DFT results

According to PBE+D3(BJ), orthorhombic Cu<sub>2</sub>WS<sub>2</sub>Se<sub>2</sub> (Fmm2, orthorhombic) (+0.8% [010] uniaxial strain) has a longest distance from Se to its first shell of neighbours of 2.438 Å and a mean transverse strain of -0.233 %. At the PET-OMat-S (machine-learned potential) level, rhombohedral Sc<sub>2</sub>InGaO<sub>6</sub> (R3, rhombohedral) (-2.25% (0001) biaxial strain) shows an energy relative to the unstrained cell of 12.95 meV/atom and a mean in-plane stress, positive in tension of -8.074 GPa. According to HSE06+D3(BJ), CaCl2 (Fm-3m) (+1% biaxial strain in the (001) plane) has a calculated band gap of 6.23 eV. In the lab, unstrained CaCl2 (Pnnm) shows a band gap of 10.5 eV (single crystal, XPS and quantum yield). At the PBE+D3(BJ) level, monoclinic Nb<sub>2</sub>O<sub>5</sub> (P2<sub>1</sub>/m, monoclinic) (remark: without LO-TO splitting) shows a highest zone-center phonon frequency of 971 cm-1. When Nb2O5 (H, P2/m) is measured, the highest zone-centre phonon is 995 cm⁻¹ (298 K). At the PBE+D3 level, rhombohedral LaAlO3 (R-3c) shows a hole mass (harmonic mean over directions) of 1.664 m_e. At the EAM (force field) level, hexagonal NiAg (P-6m2, hexagonal) shows a lowest optical phonon at the zone centre (negative if imaginary) of 94.98 cm⁻¹. According to PBE, monoclinic Ga<sub>3</sub>AlP<sub>3</sub>As (Cm, monoclinic) (+2% (001) biaxial strain) has a longest distance from P to its first shell of neighbours of 2.426 Å and a strain normal to the (001) plane of -1.352 %. At the PBE level, a two-dimensional structure of CdSe (remark: doubtful) shows an electron affinity of 4.80 eV. At the PBEsol level, scheelite-type SrWO<sub>4</sub> (external pressure of 2 GPa) shows a calculated band gap of 4.33 eV. According to PBEsol, YAl2 (Fd-3m) has a volume of 20.0 Å³/atom. According to MACE-MPA-0 (machine-learned potential), orthorhombic Ca<sub>2</sub>TiSnO<sub>6</sub> (Pmm2, orthorhombic) (remark: doubtful: the cell is unstable against strain in DFT) has a shear modulus (Hill average) of 35.03 GPa, a Young's modulus (Hill average) of 94.29 GPa, a Poisson's ratio (Hill average) of 0.346, a longitudinal speed of sound in a polycrystal of 5.846 km/s, a transverse speed of sound in a polycrystal of 2.837 km/s and an elastic Debye temperature of 402.9 K. According to optB88-vdW, a two-dimensional structure of MoReS<sub>4</sub> (+1.6% equibiaxial in-plane strain) has a density of states within about 0.2 eV of the Fermi level of 0.588 states/eV per atom. At the MACE-MPA-0 (machine-learned potential) level, tetragonal NiAuAl (I-4m2, tetragonal) shows an elastic constant C11 of 145.6 GPa, an elastic constant C12 of 74.73 GPa, an elastic constant C13 of 95.14 GPa, an elastic constant C33 of 135.6 GPa and an elastic constant C44 of -28.23 GPa. At the PBE0@PBE level, monoclinic Cd<sub>2</sub>Sn<sub>2</sub>GeO<sub>8</sub> (C2/m, monoclinic) shows a calculated smallest direct gap of 2.948 eV. At the MEAM (force field) level, 24R-SiC shows a volume of 10.4 Å³/atom. In experiments on SiC (R3m), the volume is 10.37 Å³/atom (24-layer polytype, diffraction). According to PBE+U, tetragonal LiAg<sub>2</sub>CrO<sub>3</sub> (P4<sub>2</sub>/mnm, tetragonal) has a lattice constant a of 9.575 Å and a lattice constant c of 4.227 Å.